According to PW91, a 2D form of Hf<sub>2</sub>ZrS<sub>6</sub> has a conduction band minimum below the vacuum level of 5.23 eV.
According to PBE+D3(BJ), a 2D form of Ga<sub>2</sub>SeS (space group P3m1, No. 156) (3-layer-thick film) (remark: doubtful) has an ionization potential of 5.14 eV.
According to DFT (PBEsol), a (11-20)-oriented surface of In<sub>2</sub>GaSb<sub>3</sub> (space group P3m1, No. 156) (6.8 Å thick film) (remark: doubtful: the gap is so narrow that the bands may be crossed or inverted) has a computed E<sub>g</sub> of 0.08 eV.
At the HSE06@PBE level, the (11-20) surface of GaAlAs2 (space group P3m1) (4.0 Å film) shows an ionization potential of 6.05 eV.
At the DFT (PBE) level, a (101)-oriented surface of CoNiSi<sub>4</sub> (space group P4/mmm, No. 123) (9.3 Å thick film) shows a density of electronic states g(E) within roughly 0.2 eV on either side of the Fermi level of 0.231 states/eV per atom.
According to DFT (PBE), body-centered cubic gold has a mean atomic volume of 18.0 Å3/atom. Experimentally, Au (Fm-3m) has a volume of 16.96 Å³/atom (diffraction).
At the DFT (PBE) level, a (10-10)-oriented surface of tungsten mononitride (WN) (space group P6<sub>3</sub>mc, No. 186) (7.6 Å thick film) shows a nearest-neighbor distance averaged over all atoms of 1.981 Å, a slab thickness between the outermost nuclei of 5.969 Å and a minimum distance between any two atoms of 1.925 Å.
At the DFT (PBEsol) level, the (110) surface of β-MoGe2 (space group I4/mmm) (11.8 Å film) (remark: doubtful: it includes the strain energy of another functional's geometry) shows a specific surface energy of 1.94 J/m2.
At the r2SCAN meta-GGA level, Pb on the Sb site in ullmannite-type PdSbS (space group P2<sub>1</sub>3, No. 198) (1 of 8 replaced) shows a unit-cell edge length a of 6.247 Å, an average of the 4 shortest interatomic distances from the doping site of 2.718 Å and a relative change in mean atomic volume of 0.251 %.
At the DFT (PBE) level, a (010)-oriented surface of C54 titanium disilicide (space group Fddd, No. 70) (8.3 Å thick film) shows a density of electronic states g(E) within roughly 0.2 eV on either side of the Fermi level of 0.542 states/eV per atom.
According to HSE06 hybrid DFT, Sn2S3Se (space group Pm) has a computed E<sub>g</sub> of 1.41 eV.
At the DFT (PBEsol) level, a (11-20)-oriented surface of FeCo<sub>3</sub> (space group P-6m2, No. 187) (4.9 Å thick film) (remark: doubtful: the cells may differ in a second way, such as a distortion that only some of them made, so their differences needn't come from the stated change) shows a density of electronic states g(E) within roughly 0.2 eV on either side of the Fermi level of 1.195 states/eV per atom, a degree of spin polarisation around E<sub>F</sub> of -66.22 % and a maximum spin magnetic moment on a single atom of 2.879 Bohr magnetons.
At the DFT (PBE) level, Sn12Si7Ge (space group Pm) (remark: doubtful: it includes the strain energy of another functional's geometry) shows a formation energy per atom of 0.14 eV per atom.
According to BLYP, a neutral Si interstitial in SnSi3Ge4 (space group P-43m) (32-atom cell, from the pure elements) has a formation energy of 3.99 eV.
At the DFT (PBEsol) level, a (0001)-oriented surface of WPb<sub>2</sub> (space group P6<sub>2</sub>22, No. 180) (10.1 Å thick film) shows a computed E<sub>g</sub> of 0.00 eV.
According to TPSS, B1 sodium bromide has an isotropic shear modulus μ (Hill approximation) of 11.24 GPa, a polycrystalline Young's modulus (Hill) of 27.96 GPa, a second-order elastic constant C<sub>11</sub> of 37.82 GPa, a second-order elastic constant C<sub>12</sub> of 8.36 GPa, a second-order elastic constant C<sub>44</sub> of 9.37 GPa and a Poisson's ratio (Voigt–Reuss–Hill average) of 0.244. As measured, it has a shear modulus of 11.6 GPa, a Young's modulus of 29 GPa, a C11 of 40.1 GPa (295 K), a C12 of 9.86 GPa (NaCl structure, single crystal, 4.2 K, adiabatic), a C44 of 9.98 GPa (300 K) and a Poisson's ratio of 0.264 (NaCl structure, polycrystal, 298 K, Voigt-Reuss-Hill average of single-crystal constants, from single-crystal elastic constants).
At the r2SCAN+rVV10 level, the (010) surface of Cu2SnS3 (space group Cc) (17.2 Å film) shows a conduction band minimum below the vacuum level of 4.90 eV.
At the DFT-LDA level, the (110) surface of rutile TiO2 (space group P42/mnm) (12.9 Å film) shows an ionization potential of 7.71 eV. Experimentally, it has an ionisation energy of 8.2 eV ((110) face).
At the DFT (PBEsol) level, Fe<sub>2</sub>CoNi (space group P4/mmm, No. 123) shows a magnetization M of 1.95 μ_B/atom.
According to PBE0@PBE, a (11-20)-oriented surface of wurtzite aluminum arsenide (8.0 Å thick film) has an ionization potential of 6.28 eV. In experiments on AlAs (F-43m), the ionisation energy is 6 eV.
According to DFT (PBEsol), the (010) surface of α-V2O5 (space group Pmmn) (17.3 Å film) has a computed minimum vertical band gap of 1.419 eV. In the lab, bulk V2O5 (Pmmn) shows a smallest direct gap of 2.3 eV (powder, diffuse reflectance).
According to DFT (PBEsol), a neutral Sn vacancy in BaPbSn2O6 (space group Amm2) (30-atom cell) has a mean outward relaxation of the nearest neighbours around the defect of 0.156 Å and a maximum change in position of a host atom of 0.846 Å.
At the DFT (PBE) level, I on the Te site (next to 3 Ge and 3 Sb) in Ge<sub>2</sub>SbAsTe<sub>5</sub> (space group P3m1, No. 156) (x_I = 20%) shows a computed max. energy gap near E<sub>F</sub> of 0.295 eV and a computed electronic gap between occupied and empty levels of 0.000 eV.
At the PET-MAD-S 1.6 (machine-learned potential) level, a (010)-oriented surface of W<sub>2</sub>Si<sub>3</sub>Ge (space group Amm2, No. 38) (9.1 Å thick film) shows a specific surface energy of 1.99 J/m2.